{"compound": "rutile hafnia", "space_group": "P4_2/mnm", "system": "(001) surface, thickness t = 6.4 Å", "method": "PBE", "ionization energy [eV]": 6.5}
{"compound": "RbBr (rubidium bromide)", "space_group": "Pm-3m", "system": "(110) surface, thickness t = 16.8 Å", "method": "RPBE", "ionization energy [eV]": 5.1}
{"compound": "Ga5P2As3", "space_group": "R3m", "system": "(11-20) surface, thickness t = 5.9 Å", "method": "PBE", "ionization energy [eV]": 5.0}
{"compound": "MgSnN2", "space_group": "P3m1", "system": "(11-20) surface, 6.8 Å film", "method": "HSE06", "ionization energy [eV]": 5.9}
{"compound": "MgCdZn2O4", "space_group": "P3m1", "system": "(11-20) surface, 8.4 Å film", "method": "PBEsol+D3(BJ)", "ionization energy [eV]": 5.8}
{"compound": "Pt3SSe5", "space_group": "Cm", "system": "atomically thin sheet, 1 ML", "method": "PBE+D3(BJ)", "remark": "doubtful", "ionization energy [eV]": 5.6}
{"compound": "Ga2SeS", "space_group": "P-3m1", "system": "atomically thin sheet, 4 ML", "method": "vdW-DF-C09", "ionization energy [eV]": 5.5}
{"compound": "TiSiO4", "space_group": "Cmmm", "system": "(010) surface, 12.5 Å film", "method": "PBE", "ionization energy [eV]": 7.6}
{"compound": "Ga2TeSe", "space_group": "R3m", "system": "atomically thin sheet, 1 ML", "method": "PBEsol+D3", "remark": "doubtful", "ionization energy [eV]": 5.1}
{"compound": "GeSSe", "space_group": "P3m1", "system": "atomically thin sheet, 1 ML", "method": "r2SCAN+D3(BJ)", "remark": "doubtful", "ionization energy [eV]": 5.9}
{"compound": "B2NP", "space_group": "P3m1", "system": "(11-20) surface, thickness t = 8.6 Å", "method": "HSE06@PBE", "ionization energy [eV]": 5.0}
{"compound": "Al3N2As", "space_group": "Imm2", "system": "(100) surface, thickness t = 8.2 Å", "method": "PBEsol", "ionization energy [eV]": 5.3}
{"compound": "ZnHgSe2", "space_group": "P3m1", "system": "(11-20) surface, thickness t = 4.1 Å", "method": "LDA", "ionization energy [eV]": 6.1}
{"compound": "ZnMg2Cl6", "space_group": "C2/m", "system": "atomically thin sheet, 1 ML", "method": "r2SCAN+D3(BJ)", "ionization energy [eV]": 8.4}
{"compound": "GeSn2N4", "space_group": "P2_1/m", "system": "(010) surface, thickness t = 6.6 Å", "method": "PBEsol", "ionization energy [eV]": 5.9}
{"compound": "3R-molybdenum disulphide", "system": "atomically thin sheet, 4 ML", "method": "PBE+D3(BJ)", "remark": "doubtful", "ionization energy [eV]": 5.1, "experimental value": "MoS2 (2H monolayer, P63/mmc): ionisation energy 6.02 eV (monolayer, UPS)"}